crystal	symmetry	system	functional	remark	volume [Å³/atom]	measured
V₃Nb₂N₅	P-6m2, hexagonal	-	PBEsol	-	9.3	-
Ti₅Ta₄	I4/mmm, tetragonal	-	SG4	-	17.1	-
Ge-III	-	-	r2SCAN	-	20.9	volume = 20.45 Å³/atom (diffraction)
C12H16Cl2AuN4O2	P-1	at 8 GPa	rVV10	-	7.9	-
AlPd₂Ti₂Sb	Ama2, orthorhombic	at 2.5 gigapascals	PBEsol	-	18.0	-
Sr3LaTa2Fe2O12	P1	spins alternating (001) planes	r2SCAN	-	12.7	-
Ni₃IrV₄	R-3m, rhombohedral	at 4.5 gigapascals	r2SCAN	doubtful	12.3	-
Sr₃Ge₂O₇	I4/mmm, tetragonal	+1.5% [110] uniaxial strain	rigid-ion Morse (force field)	-	12.5	-